Crystal & Symmetry & System & Theory & Remark & Result & expt. \\
\hline
N₂* dissociation to 2 N* on Ru(101̄5) & - & - & rev-vdW-DF2 & not checked against measurements & energy change of the surface reaction, each species adsorbed on its own -1.24 eV & - \\
amorphous In-Ga-Zn oxide (In:Ga:Zn = 1:2:1) & - & O atom (of a hydroxyl; neighbours In at 2.12 Å (which has 6 O), In at 2.31 Å (6 O); H at 0.967 Å; 0.97 Å from the defect) at interstitial H (charge +1; as a hydroxyl; nearest metals In at 2.7 Å, Ga at 2.9 Å, In at 2.9 Å, Ga at 3.2 Å and Ga at 3.3 Å), 1 eV broadening, energy scale calibrated to ZnO's measured peak & r²SCAN with half a core hole & not checked against measurements; a learned potential made the glass; includes a lasting rearrangement of the glass & O K-edge σ_abs at peak 1 of 5 0.83 Mb; O K-edge absorption cross section at the 2nd of 5 peaks 0.98 Mb; O K-edge XAS peak height (absolute cross section, 3rd of 5 peaks) 0.99 Mb; σ_abs at the 4th of 5 O K-edge maxima 0.80 Mb; σ_abs at the 5th of 5 O K-edge maxima 0.46 Mb & - \\
SiH4 adsorbed on hydroxylated rutile SnO2(110), with 4.7 terminal OH and 4.7 bridging OH per nm² & - & coverage 0.78 per nm², intact & r²SCAN+rVV10 & not checked against measurements; depends on the slab's thickness & adsorption energy, negative when adsorption is favourable -0.25 eV & - \\
OH-terminated amorphous Al₂O₃ (7.2 OH nm⁻²) & - & reaction Mo(C6H6)2 → Mo(C6H6)* + C6H6 at a full inhibitor layer of acetylacetone (enol) (bound by Hacac + OH* → C5H7O2* + H2O; 3.6 per nm²), simulation cell cross-section 1.11 nm² & optB88-vdW//r²SCAN+rVV10 & not checked against measurements; a structure isn't fully relaxed; one patch of a glass that a learned potential made; the slab has a lower form & adsorbed-product state energy with respect to the isolated reactants 0.37 eV; ΔE, separated reactants → separated products 1.02 eV & - \\
Gd/Nb-codoped HfO₂ in the antipolar Pbca phase, 3.12 cation% Gd and 3.12 cation% Nb & - & stress-free, Hf₃₀GdNbO₆₄ SQS supercell, one configuration & r²SCAN+rVV10 & - & V per cation 33.02 Å3 & - \\
Al(CH₃)₂Cl* → Al(CH₃)₂* + Cl* on the Al-terminated Al₃Ta(110) surface & - & - & r²SCAN+rVV10//rev-vdW-DF2 & the same calculation in rev-vdW-DF2 missed its lab check; the saddle is mainly another motion than the bond's breaking & intrinsic activation energy of the surface step, from the adsorbed reactant 0.62 eV; transition-state energy referenced to the vapor-phase reactant -1.07 eV & - \\
Ag & Fm-3m & free-standing 1.9 nm thick (111) film, 8 atomic layers, 300 K, current along [1-21] & RPBE on rescaled r²SCAN geometries & not checked against measurements & width-normalised ballistic conductance for a chemical potential shift of -0.2 eV 19.9 G₀/nm; width-normalised ballistic conductance for a chemical potential shift of -0.1 eV 20.2 G₀/nm; width-normalised ballistic conductance for a chemical potential shift of +0.1 eV 20.6 G₀/nm; width-normalised ballistic conductance for a chemical potential shift of +0.2 eV 20.7 G₀/nm & - \\
α-quartz SiO₂ & P3₂21 & C–Sn complex (C_{O}–Sn_{Si}), charge -1, spin 1/2, about C1 symmetry, nucleus: O with 2 Si at 1.60 to 1.64 Å, 2.81 Å from the atom with the most spin & r²SCAN on HSE06 geometries & - & ¹⁷O quadrupole coupling constant -4.76 MHz; site spin magnetisation (Voronoi-cell integration) 0.035 electrons & - \\
Zn₀.₆₇Mg₀.₃₃O, layered hexagonal, buckling suppressed by constraint, Ti dopant on 2.08% and compensating V_cation on 2.08% of cation sites & - & stress-free, Zn₃₀Mg₁₆TiO₄₈ SQS supercell, one configuration & r²SCAN+rVV10 & not checked against measurements & unit-cell parameter a 3.440 Å; unit-cell parameter c 4.330 Å & - \\
gaseous Fe(CO)5 & - & name: pentacarbonyliron & binary-encounter-Bethe (BEB) theory on Hartree-Fock orbitals with an ωB97M-V threshold & not checked against measurements; its ionization threshold is unsure; Hartree-Fock's electronic state may differ from DFT's & electron-impact ionisation rate coefficient for Maxwellian electrons at kT = 2 eV 3.4e-16 m³/s; electron-impact ionisation rate coefficient for Maxwellian electrons at kT = 3 eV 2.1e-15 m³/s; electron-impact ionisation rate coefficient for Maxwellian electrons at kT = 5 eV 1.3e-14 m³/s; electron-impact ionisation rate coefficient for Maxwellian electrons at kT = 10 eV 7.5e-14 m³/s & - \\
amorphous WO₃ slab with a surface OH density of 4.1 per nm², modeling the native oxide on tungsten & - & reaction C2H5O* → C2H4O + H* at a full inhibitor layer of ethanol (bound by EtOH + OH* → C2H5O* + H2O; 3.4 per nm²), simulation cell cross-section 1.46 nm² & transition-state theory on optB88-vdW//r²SCAN+rVV10 & r2SCAN+rVV10 missed its lab check on layers' densities and losses; may be too low, as electrons probably enter the slab's coarsely sampled conduction band; one patch of a glass that a learned potential made; with estimated vibrations & log10[k₊ (s⁻¹)] for the forward reaction at 250 °C -7.1 & - \\
electron-impact dissociative attachment of SnH₂ gas forming SnH and H⁻ & - & - & CCSD(T)//ωB97X-D3(BJ) & not checked against measurements & 0 K thermochemical threshold energy 1.86 eV & - \\
the gas-phase dissociation Mo(NtBu)H2⁺ → MoH2 + NtBu⁺ (rearranged) & - & - & ωB97M-V//ωB97X-D3(BJ) & not checked against measurements; unsure, as CCSD(T) disagrees & dissociation energy (T = 0 K) 3.55 eV & - \\
a-Si₃N₄ surface bearing 4.3 NH₂ groups and 4.3 NH groups per nm² & - & (1,3-cyclohexadiene)(p-cymene)ruthenium adsorbed on a full inhibitor layer of acetic acid (bound by AcOH + NH2* → C2H3O2* + NH3; 4.3 per nm²), 10 Pa gas pressure, 1.16 nm² cell & transition-state theory on r²SCAN+rVV10 & not checked against measurements; one patch of a glass that a learned potential made; the slab has a lower form; with estimated vibrations & lg θeq for molecular adsorption at 250 °C, with no reactions considered -6.7 & - \\
AlB2-type NbB2 & P6/mmm & - & PBEsol & not checked against measurements & λ 0.691; a-axis transport EPC constant 0.657; transport electron-phonon coupling constant λtr along c 0.694; logarithmically averaged phonon energy ħω_log 32.9 meV & electron–phonon coupling constant = 0.36 (polycrystal, by McMillan's formula, McMillan formula from calorimetric Tc and Debye temperature) \\
diamond (C) & - & substitutional O (O_{C}), defect charge -2, concentration 1e20 cm⁻³, carrier-phonon scattering not included & HSE06 (partly with r²SCAN force constants) + T-matrix and Boltzmann transport & the same calculation in r2SCAN missed its lab check on dopants that give free carriers; from a small supercell, whose images affect the defect strongly & average inverse relaxation time for phonon-defect scattering at 4 THz (force-constant change ΔK only) 0.49 ns⁻¹; average inverse relaxation time for phonon-defect scattering at 6 THz (force-constant change ΔK only) 3.1 ns⁻¹; average inverse relaxation time for phonon-defect scattering at 8 THz (force-constant change ΔK only) 19 ns⁻¹; average inverse relaxation time for phonon-defect scattering at 12 THz (force-constant change ΔK only) 140 ns⁻¹; average inverse relaxation time for phonon-defect scattering at 16 THz (force-constant change ΔK only) 160 ns⁻¹; average inverse relaxation time for phonon-defect scattering at 24 THz (force-constant change ΔK only) 110 ns⁻¹ & - \\
Cu & Fm3̄m & adsorbed N* on the (100) facet, unreconstructed vicinal (9 1̄ 1) surface, steps along [011], terrace width 11.4 Å, one N atom per 7.6 Å of step length & PBEsol & not checked against measurements; the binding is too near zero to tell its sign & energetic preference for the best step site over the best terrace site (positive for accumulation at steps) -0.05 eV; change in step formation energy per unit length when N moves from a terrace site to a step site 7 meV/Å; log10 of the step-to-terrace site occupancy ratio (most stable site of each, dilute Boltzmann estimate at 25 °C) -0.9; log10 of the step-to-terrace site occupancy ratio (most stable site of each, dilute Boltzmann estimate at 200 °C) -0.6; log10 of the step-to-terrace site occupancy ratio (most stable site of each, dilute Boltzmann estimate at 400 °C) -0.4 & - \\
orthorhombic perovskite SrNbO₃ & - & r2SCAN-optimized geometry with lattice parameters a < c < b & r2SCAN & - & Sharvin conductance per unit area through the (111) plane 0.499 ×10¹⁵ S/m² & - \\
diamond cubic Si & - & interstitial vanadium, charge +2, spin 3/2, about Td symmetry, nucleus: Si with 4 Si at 2.36 to 2.42 Å and 1 V at 2.76 Å, 2.76 Å from the atom with the most spin, mean of 6 alike & HSE06 & - & site spin magnetisation (Voronoi-cell integration) 0.060 electrons; p-projected spin magnetization within the atom's PAW sphere 0.019 electrons & - \\
CH3CCH2 adsorbed on Al-terminated Al3Ti(110) & - & - & RPBE//rev-vdW-DF2 & the same calculation in rev-vdW-DF2 missed its lab check & reaction energy of formation from gaseous CH₄ and gaseous H₂ 3.66 eV & - \\
gaseous BrCl & - & name: bromine monochloride & ωB97X-D3(BJ) & - & Br partial atomic charge (Hirshfeld) 0.04 e; Cl partial atomic charge (Hirshfeld) -0.04 e & - \\
Ba-doped polar orthorhombic HfO₂ (Pca2₁) with Ba on 3.12% of cation sites and charge-compensating vacancies on 1.56% of O sites & - & biaxially strained (-2%) (001) film, single Hf₃₁BaO₆₃ SQS, coherent polarization reversal by exchange of the polar and nonpolar spacer layers & r²SCAN+rVV10 & - & mean anion displacement relative to the cations 0.569 Å; path-averaged effective charge of an anion -2.02 e & - \\
Au/o-Hf₀.₅Zr₀.₅O₂/Au stack in short circuit ((001)-oriented Pca2_1 film, (111)-oriented metal) & - & single-domain ordered-alloy slab with 8 cation planes, face-centered cubic gold strained to match it, abrupt contacts, P = 0 for cubic fluorite, planes indexed in the direction of P & r²SCAN+rVV10 & not checked against measurements; an electrode reconstructed & average cation charge from Bader analysis in cation layer 1 2.61 e; average cation charge from Bader analysis in cation layer 2 2.67 e; average cation charge from Bader analysis in cation layer 3 2.68 e; average cation charge from Bader analysis in cation layer 4 2.68 e; average cation charge from Bader analysis in cation layer 5 2.68 e; average cation charge from Bader analysis in cation layer 6 2.68 e & - \\
gaseous ZnEt(tBu) & - & name: (tert-butyl)(ethyl)zinc & ωB97M-V//ωB97X-D3(BJ) & not checked against measurements; the ion is at best metastable & adiabatic electron affinity (AEA) -0.35 eV; vertical detachment energy (VDE) of the anion 0.29 eV & - \\